Crystal; Space group; Case; experiment; Theory; Remark; Calculated VBM–CBM gap [eV]
Ba3PtAu2Sb3; R32; -; -; hybrid DFT (HSE06); -; 0.00
Ga2Ti2La; I4/mmm; on the lattice of LaSc2Ga2; -; DFT (LDA); -; 0.00
YCaAgF6; P3; -; -; HISS; -; 6.55
Cu3AsS4; Pmn21; -0.5% biaxial strain in the (100) plane; unstrained Cu3AsS4 (Pmn21): band gap 1.36 eV; hybrid DFT (HSE06); doubtful: the result may owe much to the strain of another method's geometry; 0.99
SnGeO2; P4/nmm; +2% uniaxial strain along [100], other dimensions held; -; hybrid DFT (HSE06); -; 1.42
PdTe2; P-3m1; -; band gap 0 eV (a metal, no gap); vdW-DF2; -; 0.00
Ta3Li2; I4/mmm; -; -; DFT-PBEsol; -; 0.00
AlTaTiC; P-3m1; -; -; hybrid DFT (HSE06); -; 0.00
In2Se; P-3m1; -1.5% biaxial strain in the (11-20) plane; -; hybrid DFT (HSE06); -; 0.00
Au3Nb2Ta; P4/mmm; -; -; hybrid DFT (HSE06); -; 0.00
CuSr2O4; I4/mmm; -; -; HISS; -; 0.00
GaCa3AsO3; P63/mmc; -; -; DD-RSH-CAM; -; 1.89
RuPb2; I4/mcm; at 6 GPa; -; hybrid DFT (HSE06); -; 0.00
W5TaTi2; C2/m; +1.5% biaxial strain in the (001) plane; -; PBEsol+DMFT; -; 0.00
Cu5Pt; P2/m; -; -; DFT (LDA); -; 0.00
NaGdSe2; R-3m; -2.4% biaxial strain in the (0001) plane; -; DFT (r2SCAN); -; 1.70